Simulation summary

## NbSbO4 in Pna21
revPBE results
remark: of the electrons alone, at long wavelengths
refraction index: 2.37
birefringence δ: 0.0434
lab value: refractive index 2.4588 (stibiocolumbite, single crystal, at 589 nm, greatest principal value)

## Pd2ZrIn in Fm-3m
PET-OMat (a learned potential that was trained on PBE), at its own relaxed structure and not DFT's results
cell volume per atom: 18.2 A^3/atom

## rhombohedral Bi2Se3 in R-3m
MS2 results
sound velocity, longitudinal: 2.33 km/s
transverse sound velocity vt: 1.38 km/s
Debye characteristic temperature: 134 K
lab value: Debye temperature 182 K (calorimetric, low-temperature specific heat)

## C15 CaAl2 in Fd-3m
rVV10 results
effective isotropic shear modulus μ: 41.8 GPa
aggregate Young's modulus: 101 GPa
isotropic transverse contraction ratio: 0.210
stiffness matrix element C11: 115 GPa
stiffness matrix element C12: 29.9 GPa
stiffness matrix element C13: 29.9 GPa
lab value: Young's modulus 85.5 GPa (nanoindentation), C11 97 GPa

## K2SO4 in Pnma
RPBE results
effective isotropic shear modulus μ: 9.46 GPa
aggregate Young's modulus: 24.0 GPa
isotropic transverse contraction ratio: 0.270
stiffness matrix element C11: 32.1 GPa
stiffness matrix element C12: 12.7 GPa
stiffness matrix element C13: 8.7 GPa
lab value: shear modulus 17.4 GPa, Young's modulus 44.1 GPa, Poisson's ratio 0.27

## potassium metaborate (KBO2) in R-3c
r2SCAN+D3 results
cell volume per atom: 13.8 A^3/atom
lab value: volume 14.37 Å³/atom (diffraction)

## rock salt rubidium chloride
r2SCANh results
effective isotropic shear modulus μ: 8.39 GPa
aggregate Young's modulus: 21.6 GPa
isotropic transverse contraction ratio: 0.285
stiffness matrix element C11: 40.2 GPa
stiffness matrix element C12: 5.0 GPa
stiffness matrix element C13: 5.0 GPa
lab value: shear modulus 7.8 GPa, Young's modulus 21 GPa (cubic, polycrystal, 293 K), Poisson's ratio 0.268 (298.15 K), C11 36.4 GPa (295 K), C12 6.47 GPa

## LuCo3B2 in P6/mmm
optB86b-vdW results
spin moment per Co atom: 0.00 μB

## delta-molybdenum mononitride in P63mc
revPBE+D3 results
spin moment per Mo atom: 0.00 μB

## half-Heusler HfPdSn in F-43m
DFT-HSE06 results
lattice parameter a: 6.319 Å
lab value: a = 6.299 Å (diffraction)

## NaSc(SeO3)2 in Pnma
B3LYP results
ΔHf: -1.84 eV/atom

## A15 Mo3Al
r2SCAN+D4 results
ΔHf: -0.26 eV/atom

## cubic barium zirconate, at the r2SCAN geometry
CAM-B3LYP results
theoretical minimum direct band gap: 8.15 eV
lab value: smallest direct gap 4.89 eV (cubic perovskite, UV-visible transmittance)

## Ir3Ge7-type molybdenum antimonide
revPBE+D3 results
ΔHf: -0.09 eV/atom

## rock salt europium sulfide in Fm-3m
HSEsol results
theoretical VBM–CBM gap: 0.40 eV
lab value: band gap 1.65 eV (rocksalt, 298 K)

## RuB2-type osmium diboride
DFT-PBE results
effective isotropic shear modulus μ: 170 GPa
aggregate Young's modulus: 431 GPa
isotropic transverse contraction ratio: 0.270
stiffness matrix element C11: 539 GPa
stiffness matrix element C12: 177 GPa
stiffness matrix element C13: 125 GPa
lab value: Young's modulus 410 GPa